{"compound": "AlCoMnTa", "space_group": "F-43m, No. 216", "method": "GW (G0W0@PBE)", "remark": "doubtful: the step to a band edge, which was taken from another method's bands, may not hold here", "calculated band gap [eV]": 0.21}
{"compound": "MgGeO3", "space_group": "C2/m", "measured": "MgGeO3 (Pbca): optical gap = 5.68 eV (polycrystal, 295 K, diffuse reflectance)", "method": "PBE", "calculated band gap [eV]": 2.71}
{"compound": "zuktamrurite (iron diphosphide)", "system": "+4.5% biaxial strain in the (001) plane", "measured": "unstrained FeP2 (C18, Pnnm): band gap = 0.4 eV", "method": "PBEsol", "calculated band gap [eV]": 0.15}
{"compound": "SSeSn", "space_group": "C2/m, No. 12", "measured": "SSeSn (alloy, P-3m1): band gap = 1.59 eV (nanostructure, diffuse reflectance)", "method": "PBE+D3(BJ)", "calculated band gap [eV]": 0.73}
{"compound": "bismuth phosphate (BiPO4)", "space_group": "Cmcm, No. 63", "system": "+2.25% biaxial strain in the (010) plane", "measured": "unstrained BiPO4 (P21/c): band gap = 4.49 eV (powder, diffuse reflectance)", "method": "PBEsol", "calculated band gap [eV]": 3.77}
{"compound": "tetragonal zirconium oxysulfide", "space_group": "P4/nmm, No. 129", "system": "-1% uniaxial strain along [110]", "method": "PBEsol", "calculated band gap [eV]": 0.56}
{"compound": "Ca2ClFeO3", "system": "nanosheet, -2% biaxial strain in its plane", "method": "r2SCAN", "calculated band gap [eV]": 0.00}
{"compound": "InO3Sc", "space_group": "P3m1, No. 156", "method": "LDA", "calculated band gap [eV]": 2.13}
{"compound": "AlBN3Y", "space_group": "P3m1, No. 156", "method": "HSE06", "calculated band gap [eV]": 2.57}
{"compound": "Au3Hg2", "space_group": "C2/m, No. 12", "method": "optB88-vdW", "calculated band gap [eV]": 0.00}
{"compound": "TiAl", "space_group": "P4/nmm", "system": "+3% uniaxial strain along [110], other dimensions held", "measured": "unstrained TiAl (phase not stated): band gap = 0 eV (metallic, no gap)", "method": "LDA", "calculated band gap [eV]": 0.00}
{"compound": "GeSiTi2", "space_group": "Pmmm, No. 47", "system": "+1.12% shear strain between [001] and [010]", "method": "PBE", "calculated band gap [eV]": 0.00}
{"compound": "AlFeMnPt", "space_group": "F-43m, No. 216", "method": "PBEsol", "calculated band gap [eV]": 0.00}
{"compound": "Ge2HfTi", "space_group": "Pmma, No. 51", "system": "-1.5% biaxial strain in the (001) plane", "method": "LDA", "calculated band gap [eV]": 0.00}
{"compound": "CdCs6NiO2", "space_group": "P-6m2, No. 187", "system": "-1.5% biaxial strain in the (10-10) plane", "method": "PBEsol", "calculated band gap [eV]": 0.00}
{"compound": "CdSSeZn", "space_group": "Cm, No. 8", "measured": "Cd0.5Zn0.5S0.5Se0.5 (wurtzite, P63mc): band gap = 2.45 eV (film, 300 K, optical transmission)", "method": "LDA", "calculated band gap [eV]": 0.95}